DFT results

Task: estimate the SevenNet-l3i5 (machine-learned potential) result for Sc3AlO6 (space group R3).
Answer: E_form -3.4 eV per atom

Q: What does PBE give for Sn4CoLu (space group Cmmm)?
A: The E_form is -0.3 eV per atom.

Q: What does PBEsol give for CuNiV2Sc2 (space group P4/mmm)?
A: The E_form is 0.0 eV per atom.

Q: What does PBEsol give for Au3Cu3Sn2 (space group R-3m) (remark: doubtful: it includes the strain energy of another functional's geometry)?
A: The E_form is 0.0 eV per atom.

Task: estimate the PET-OMAD-S (machine-learned potential) result for ordered GaP0.5As0.5 (space group P3m1).
Answer: E_form -0.3 eV per atom

Q: What does PET-OMat-S (machine-learned potential) give for NiAs-type nickel(II) telluride (space group P63/mmc)?
A: The E_form is -0.2 eV per atom.
When it is measured, the formation enthalpy is -35.6 kJ/mol (hexagonal, 298 K).

Q: What does LAK give for Ni3Pt (space group Cmmm) (remark: doubtful: it includes the strain energy of another functional's geometry)?
A: The E_form is -0.1 eV per atom.

Q: What does PBE give for ordered Sn0.375Ge0.625 (space group P3m1)?
A: The E_form is 0.0 eV per atom.

Q: What does PBE+D3(BJ) give for beta-quartz germanium dioxide?
A: The E_form is -1.5 eV per atom.
Experiment gives GeO2 (P3121) a formation enthalpy of -550 kJ/mol (298 K, thermochemical tables).

Task: estimate the r²SCAN+rVV10 result for TiSnPb2Se6 (space group Pmm2) (remark: doubtful: it includes the strain energy of another functional's geometry).
Answer: E_form -0.6 eV per atom

Q: What does PBE+U give for Li4Ag2Mn2O7 (space group C2)?
A: The E_form is -1.6 eV per atom.

Task: estimate the PBE result for SnBi2Au2Sb (space group Pmm2).
Answer: E_form 0.0 eV per atom

Q: What does SevenNet-l3i5 (machine-learned potential) give for GeSb2S4 (space group R-3m)?
A: The E_form is -0.1 eV per atom.

Q: What does vdW-DF-cx give for ordered MoS1.5Te0.5 (space group Imm2) (remark: doubtful: it includes the strain energy of another functional's geometry)?
A: The E_form is -0.9 eV per atom.

Q: What does PET-MAD-S 1.6 (machine-learned potential) give for wurtzite magnesium selenide (space group P63mc)?
A: The E_form is -1.5 eV per atom.
Experimentally, MgSe (NaCl type (B1), Fm-3m) has a formation enthalpy of -272 kJ/mol (298 K).

Task: estimate the PBEsol result for GeHfO4 (space group P-6m2).
Answer: E_form -2.4 eV per atom

Q: What does PBE give for ordered Hf0.5Zr0.5NbN2 (space group Pmm2)?
A: The E_form is -1.5 eV per atom.

Q: What does PBEsol give for HfCs2Br3I3 (space group R3m)?
A: The E_form is -1.7 eV per atom.

Q: What does optB88-vdW give for WTiTe8 (space group P422)?
A: The E_form is -0.1 eV per atom.

Q: What does PET-MAD-S 1.6 (machine-learned potential) give for LaPt2GeGa (space group Pmm2)?
A: The E_form is -1.1 eV per atom.

Q: What does PBE give for ordered AlP0.6As0.4 (space group I-4m2)?
A: The E_form is -0.6 eV per atom.

Q: What does r²SCAN+rVV10 give for PtWS4 (space group P2/m)?
A: The E_form is -0.5 eV per atom.

Q: What does LDA give for HfSi5Ge5C (space group Cm) (remark: doubtful: it includes the strain energy of another functional's geometry)?
A: The E_form is 0.1 eV per atom.

Task: estimate the PBEsol result for MgPbSe2 (space group P3m1).
Answer: E_form -0.7 eV per atom